First-principles data

Within rev-vdW-DF2, In4Te3 (space group Pnnm) is found to have a volume of 32.6 Å³/atom. When In4Te3 (Pnnm) is measured, the volume is 31.62 Å³/atom (diffraction).